DFT results

r²SCAN run on SrGaAlS4 [P4/nbm] finished: mean atomic volume = 24 Å³/atom
PET-OMAD-S (machine-learned potential) run on 2H-indium monoarsenide, -4.5% biaxial strain in the (0001) plane finished: mean atomic volume = 27 Å³/atom [lab value: unstrained InAs (F-43m): volume = 27.79 Å³/atom (diffraction)]
rev-vdW-DF2 run on hexagonal PdSrTe [#187] finished: mean atomic volume = 27 Å³/atom
PET-OMAD-S (machine-learned potential) run on rhombohedral ZnCd₂BeTe₄ [#160], +3% biaxial strain in the (0001) plane finished: mean atomic volume = 31 Å³/atom
HSE06 run on orthorhombic AgCuV₃ [#63] finished: mean atomic volume = 14 Å³/atom
LAK run on tetragonal AlPd₂ScSr [#119] finished: mean atomic volume = 23 Å³/atom
TM run on orthorhombic Pd₂Nb [#71] finished: mean atomic volume = 15 Å³/atom
PET-OMat-S (machine-learned potential) run on Ac2SeSBr2 [P-4m2], +1% biaxial strain in the (001) plane finished: mean atomic volume = 34 Å³/atom
SevenNet-0 (machine-learned potential) run on tetragonal Cd₂AsI [#122] finished: mean atomic volume = 36 Å³/atom
rSCAN run on tetragonal AlZr₄Mg₃ [#123] finished: mean atomic volume = 21 Å³/atom
B1WC run on CsFeF6 [R-3m] finished: mean atomic volume = 18 Å³/atom
vdW-DF-C09 run on monoclinic BiScSb₂Se₂Te₄ [#6] finished: mean atomic volume = 30 Å³/atom
SevenNet-0 (machine-learned potential) run on cubic IrWTa₂ [#225] finished: mean atomic volume = 17 Å³/atom
BEEF-vdW run on orthorhombic Cu₂O (red copper oxide) [#63] finished: mean atomic volume = 14 Å³/atom [lab value: Cu2O (Pn-3m): volume = 12.96 Å³/atom (diffraction)]
r2SCAN+D3(BJ) run on tetragonal SnTi₂AsTe₂ [#115] finished: mean atomic volume = 21 Å³/atom
r²SCAN run on cubic ZrBa₂GeO₆ [#225] finished: mean atomic volume = 13 Å³/atom